DFT results

PBEsol predicts that the (11-20) surface of Al2NP (space group P3m1) (6.9 Å film) has an electron affinity of 3.82 eV. rSCAN gives the ordered Ge₀.₅Si₀.₅O₂ (0 1 0) surface (space group Cmmm) (t_film = 15.3 Å) an electron affinity of 5.41 eV. PBEsol predicts that the (0 1 0) face of potassium scandium bromide KScBr₄ (space group Cmmm) (t_film = 21.2 Å) has an electron affinity of 4.18 eV. LDA predicts that the (0 0 1) face of laurite (ruthenium disulfide) (t_film = 11.2 Å) has an electron affinity of 4.40 eV. LDA predicts that the (11-20) surface of RbLaF4 (space group R-3m) (8.3 Å film) has an electron affinity of 1.35 eV. HSE06@PBE predicts that a sheet of 2H-CdI2 (space group P-3m1) (2 layers) has an electron affinity of 3.62 eV. PBE gives the (001) surface of high-temperature clinoenstatite (MgSiO3) (space group C2/c) (7.4 Å film) an electron affinity of 3.26 eV. HSE06 predicts that a slab model of the (110) surface of thorium silicate (approximately 13 Å thick, with S on the outermost O sites) has an electron affinity of 3.23 eV. PBE predicts that the wurtzite zinc sulfide (101̄0) surface (space group P6₃mc) (t_film = 6.6 Å) has an electron affinity of 3.52 eV. Experimentally, ZnS (cubic, F-43m) has an electron affinity of 3.9 eV (298 K). PBE gives the (110) surface of CuAlTe2 (space group I-42d) (4.3 Å film) an electron affinity of 3.62 eV. HSE06@PBE gives the monoclinic hafnium oxide (0 1 0) surface (space group P2₁/c) (t_film = 5.2 Å) an electron affinity of 1.64 eV. Experimentally, HfO2 (phase not stated) has an electron affinity of 2.5 eV. PBE0 gives the zinc silicate (0 1 0) surface (space group Pbam) (t_film = 9.4 Å) an electron affinity of 2.38 eV. r2SCAN predicts that the (0 0 1) face of magnesium hafnium oxide MgHf₂O₅ (space group Cmcm) (t_film = 10.4 Å) has an electron affinity of 1.47 eV. PBE+D3(BJ) gives a (10-10) film of MgO (about 14 Å thick) an electron affinity of 2.48 eV. LDA predicts that a two-dimensional structure of CdI2-type hafnium disulfide (1-layer-thick film) has an electron affinity of 5.35 eV. HSE06@PBE predicts that a sheet of BiSbSe2Te (space group R3m) (1 layer) has an electron affinity of 4.43 eV. PBE predicts that a slab model of the (100) surface of rubidium gold sulfide RbAuS (approximately 10 Å thick, with Tl on the outermost Au sites) has an electron affinity of 4.37 eV. HSE06@PBE predicts that a two-dimensional structure of α-tin selenide (2 monolayers) has an electron affinity of 3.37 eV. Measurements on SnSe (orthorhombic (GeS-type, Pnma)) find an electron affinity of 4.03 eV ((100) face, photoemission plus optical absorption). r2SCAN gives a two-dimensional structure of ZrSSe (space group Cm) (2 monolayers) (remark: doubtful) an electron affinity of 5.31 eV. LDA predicts that the zinc-blende ZnTe (1 1 0) surface (t_film = 13.1 Å) has an electron affinity of 3.47 eV. When ZnTe (F-43m) is measured, the electron affinity is 3.5 eV (approximate value). HSE06@PBE predicts that the θ-alumina (0 0 1) surface (space group C2/m) (t_film = 5.5 Å) has an electron affinity of 3.16 eV. Experiment gives Al2O3 (amorphous) an electron affinity of 3 eV. HSE06@PBE predicts that the ordered Sn₀.₅Ge₀.₅O₂ (1 0 0) surface (space group Cmmm) (t_film = 12.9 Å) has an electron affinity of 7.00 eV. PBEsol gives the (11-20) surface of CuPt-ordered InGaAs2 (space group R3m) (4.2 Å film) an electron affinity of 3.65 eV. optB88-vdW predicts that the (1 1 0) face of zirconium tin sulfide ZrSnS₄ (space group Imma) (t_film = 7.7 Å) has an electron affinity of 5.52 eV. HSE06@PBE gives the ordered Si₀.₅Ge₀.₅ (112̄0) surface (space group P3m1) (3.9 Å slab, dangling bonds saturated with H) an electron affinity of 2.57 eV. LDA predicts that the thorium germanate (0 0 1) surface (space group I4₁/a) (t_film = 8.6 Å) has an electron affinity of 3.29 eV. PBE+D3(BJ) predicts that the 3C-gallium phosphide (1 1 0) surface (t_film = 7.7 Å) has an electron affinity of 4.12 eV. In experiments on it, the electron affinity is 3.74 eV ((110) face, photoemission ionisation energy less the band gap). r2SCAN predicts that the (112̄0) face of scandium gold germanide ScAuGe (space group P6₃mc) (t_film = 8.7 Å) has an electron affinity of 4.03 eV. PBEsol predicts that the (112̄0) face of lutetium scandium nickel antimonide LuScNi₂Sb₂ (space group R3m) (t_film = 4.3 Å) has an electron affinity of 3.42 eV. HSE06 gives a two-dimensional structure of ordered Mo₀.₅W₀.₅S₂ an electron affinity of 3.86 eV. RPBE+D3 gives a two-dimensional structure of 1T-SnSSe (5 monolayers) (remark: doubtful: the run may have ended in a false, metastable or unconverged electronic or spin state) an electron affinity of 5.01 eV. HSE06@PBE predicts that a two-dimensional structure of lead tin iodide PbSnI₆ (space group R3) (1-layer-thick film) has an electron affinity of 5.15 eV.